Hf<sub>2</sub>N<sub>3</sub>Na (P-3m1), O-for-N substitution (3-fold site), 8.33% O-doped
functional: r2SCAN
computed largest E<sub>g</sub> near the Fermi energy: 1.961 eV
computed E<sub>gap</sub> (HOMO-LUMO): 0.000 eV

FH<sub>2</sub>K<sub>3</sub> (Immm), O-for-F substitution, substitution level 1/5
functional: HISS
remark: doubtful
computed largest E<sub>g</sub> near the Fermi energy: 3.075 eV

ordered GaP<sub>0.25</sub>As<sub>0.75</sub> (Cm)
functional: r2SCAN
computed largest E<sub>g</sub> near the Fermi energy: 1.244 eV
computed E<sub>gap</sub> (HOMO-LUMO): 1.244 eV
observed: GaP0.25As0.75 (alloy, F-43m): band gap 1.72 eV (film, photoluminescence)

BaO<sub>6</sub>PbZr<sub>2</sub> (Cm)
functional: r2SCANh
computed largest E<sub>g</sub> near the Fermi energy: 4.769 eV
computed E<sub>gap</sub> (HOMO-LUMO): 4.769 eV

PbSe<sub>3</sub> (Pnma), neutral Pb vacancy, 32-site supercell
functional: HSE06
computed largest E<sub>g</sub> near the Fermi energy: 0.454 eV
computed E<sub>gap</sub> (HOMO-LUMO): 0.000 eV

ordered Sc<sub>0.5</sub>Ga<sub>0.25</sub>Al<sub>0.25</sub>N (Cm), B-for-Al substitution, substitution level 1/4
functional: PBEsol
computed largest E<sub>g</sub> near the Fermi energy: 1.999 eV
computed E<sub>gap</sub> (HOMO-LUMO): 1.999 eV

AsCsZn (C2/m), Sn-for-As substitution, substitution level 1/12
functional: AM05
computed largest E<sub>g</sub> near the Fermi energy: 0.685 eV
computed E<sub>gap</sub> (HOMO-LUMO): 0.000 eV

orthorhombic SiS2 (Ibam), C substituting for S, 1 in 24
functional: rVV10
computed largest E<sub>g</sub> near the Fermi energy: 1.163 eV
computed E<sub>gap</sub> (HOMO-LUMO): 1.163 eV

SnGeSe2 (P21/c), neutral O interstitial, 32-atom cell
functional: B3LYP
computed largest E<sub>g</sub> near the Fermi energy: 1.810 eV
computed E<sub>gap</sub> (HOMO-LUMO): 1.810 eV

Cu2SnBr6, neutral Cu-on-Sn antisite in a sheet, 36-atom cell
functional: HSE06
remark: doubtful
computed largest E<sub>g</sub> near the Fermi energy: 0.573 eV

baddeleyite-type HfO<sub>2</sub>, Mg-for-Hf substitution, 12.5% Mg-doped
functional: r2SCAN
computed largest E<sub>g</sub> near the Fermi energy: 3.960 eV
computed E<sub>gap</sub> (HOMO-LUMO): 0.522 eV
observed: undoped HfO2 (monoclinic, P21/c): band gap 6.0 eV (approximate)

zincblende SZn (F-43m), W-for-Zn substitution, substitution level 1/16
functional: PBEsol
computed largest E<sub>g</sub> near the Fermi energy: 2.069 eV
computed E<sub>gap</sub> (HOMO-LUMO): 0.110 eV
observed: undoped SZn (cubic, F-43m): band gap 3.8 eV (single crystal)

BiCa<sub>2</sub>MgSb (Cmc2<sub>1</sub>)
functional: r2SCAN
computed largest E<sub>g</sub> near the Fermi energy: 0.690 eV
computed E<sub>gap</sub> (HOMO-LUMO): 0.690 eV

Cu<sub>3</sub>FrNa<sub>2</sub>P<sub>2</sub> (R-3m), neutral P on the Cu site, 32-site supercell
functional: HSE06
computed largest E<sub>g</sub> near the Fermi energy: 0.687 eV
computed E<sub>gap</sub> (HOMO-LUMO): 0.000 eV

GaAlSe3, neutral Se vacancy (next to 2 Al and 1 Ga) in a sheet, 60-atom cell
functional: HISS
computed largest E<sub>g</sub> near the Fermi energy: 2.446 eV
computed E<sub>gap</sub> (HOMO-LUMO): 2.446 eV

Cu2ZnSnS4 (I-42m)
functional: HSE06
computed largest E<sub>g</sub> near the Fermi energy: 1.198 eV
computed E<sub>gap</sub> (HOMO-LUMO): 1.198 eV

GeSb<sub>2</sub>Te<sub>4</sub> (R3m), Ti-for-Sb substitution (site 1 of 2), substitution level 1/8
functional: r2SCANh
remark: doubtful: the moment doesn't fit the electron count, so bands are partly filled on this k-mesh
computed largest E<sub>g</sub> near the Fermi energy: 0.287 eV
computed E<sub>gap</sub> (HOMO-LUMO): 0.000 eV
net magnetic moment of the simulation cell (spin only): 1.5 μB
maximum site-projected spin moment: 1.109 μB

wolframite-type MoNiO<sub>4</sub> (P2/c), Au-for-Mo substitution, substitution level 1/4
functional: HSE06
remark: not the ground state; doubtful
computed largest E<sub>g</sub> near the Fermi energy: 0.986 eV
observed: undoped MoNiO4 (P2/c): band gap 1.7 eV (polycrystal, 295 K, optical reflectance edge)

double perovskite La<sub>2</sub>O<sub>6</sub>TiZn, S-for-O substitution (site 3 of 3), substitution level 1/24
functional: MS0
computed largest E<sub>g</sub> near the Fermi energy: 3.235 eV
computed E<sub>gap</sub> (HOMO-LUMO): 3.235 eV
observed: undoped La2O6TiZn (P21/c): band gap 3.9 eV (powder, diffuse reflectance)

Cd<sub>6</sub>STe<sub>5</sub> (P3m1), Ga-for-Cd substitution (site 4 of 6), substitution level 1/18
functional: HSE06
computed largest E<sub>g</sub> near the Fermi energy: 0.874 eV
computed E<sub>gap</sub> (HOMO-LUMO): 0.000 eV

CaCuO<sub>4</sub>Pt (Imma), neutral Pt vacancy, 28-site supercell
functional: WC
remark: doubtful: the moment doesn't fit the electron count, so bands are partly filled on this k-mesh
computed largest E<sub>g</sub> near the Fermi energy: 0.255 eV
computed E<sub>gap</sub> (HOMO-LUMO): 0.000 eV

tetragonal BaO<sub>4</sub>W, Ga-for-W substitution, substitution level 1/8
functional: HISS
computed largest E<sub>g</sub> near the Fermi energy: 3.280 eV
computed E<sub>gap</sub> (HOMO-LUMO): 0.820 eV
net magnetic moment of the simulation cell (spin only): 3 μB
maximum site-projected spin moment: 0.658 μB

In8Al15GeP24 (R3)
functional: r2SCAN
computed largest E<sub>g</sub> near the Fermi energy: 1.320 eV
computed E<sub>gap</sub> (HOMO-LUMO): 0.121 eV

ordered Zr<sub>0.5</sub>Ti<sub>0.5</sub>GeO<sub>4</sub> (Cm)
functional: r2SCAN
computed largest E<sub>g</sub> near the Fermi energy: 3.534 eV
computed E<sub>gap</sub> (HOMO-LUMO): 3.534 eV